With r²SCAN, we obtain for Mg2HgF6 in P42/mnm (remark: without LO-TO splitting) a maximum zone-center phonon frequency (no LO-TO splitting) of 531 cm^-1. With r²SCAN, we obtain for Ca2Cu15Zn2 in R-3m a crystallographic density Dx of 7.40 g/cm³, an energy relative to competing phases of 17 meV per atom, a cohesive energy Ec of 3.54 eV/atom and a D(EF) of 0.36 per eV per atom. With HSE06+D3, we obtain for Cd2SeS in I-42d a calculated bandgap energy of 1.85 eV. With HSE06, we obtain for Ho6WO12 in R-3 (remark: 4f levels left out) a calculated minimum direct band gap of 4.67 eV. With r2SCAN+rVV10, we obtain for Th5CoSb3 in P63/mcm an energy width of the hyperbolic regime of 0.00 eV, a chroma of 4, a lightness in CIE L*a*b* colour space of 76, an a* of 0.00, a b* component in CIE L*a*b* color space of 4 and a minimum ħω_p over polarizations of 1.60 eV. With r2SCAN+rVV10, we obtain for Sr3Ge2P4 in P21/c a volume per atom of 25.2 A^3/atom. In the lab, it shows a volume of 25.29 Å³/atom (diffraction). With r2SCAN+rVV10, we obtain for the (11-2) surface of CeTe2I2 in C2/m a specific surface energy of 0.20 J/m². With r2SCAN, from the optical spectrum, we obtain for InZr2S4 in P2/m a plasma frequency of the conduction electrons of 2.78 eV. With r2SCANh, we obtain for BiO2 in C2/c a heat of formation of -1.05 eV/atom. Calculations on ScO in Pmmn with r2SCAN, harmonic yield a lowest Γ-point optical phonon frequency (r2SCAN, negative if imaginary) of 81 cm^-1, a largest vibrational wavenumber at the Brillouin-zone centre (r2SCAN, LO shift omitted) of 523 cm^-1, a lowest cell-doubling phonon frequency (r2SCAN, negative if imaginary) of 52 cm^-1, a phonon ω_min (r2SCAN, negative if imaginary, else 0) of 0 cm^-1, a maximum phonon wavenumber at the r2SCAN level of 523 cm^-1 and an average phonon frequency (r2SCAN) of 318 cm^-1. With r²SCAN, we obtain for Mn2Pd4InSb in R-3m a heat of formation of -0.51 eV/atom. Calculations on Rb3In2As2(011) surface in Immm with r2SCAN+rVV10 yield an electron work function of 1.37 eV. With r²SCAN, we obtain for Bi6SeO12 in R-3 a magnetic moment per atom of 0.00 μB per atom. Calculations on orthorhombic MgSnN2(110) surface with r2SCAN+rVV10 (remark: may be polar) yield a specific surface energy of 2.01 J/m². Calculations on V5Ge3 in P63/mcm with r²SCAN yield a maximum on-site magnetic moment of 1.47 μB, a μ0M of 0.17 T and an abs((N_↑ − N_↓)/(N_↑ + N_↓)) at EF of 20 %. With r²SCAN, we obtain for Ag2BeSnS4 in I-4 a shear modulus μ of 20 GPa and a modulus of elasticity in tension of 55 GPa.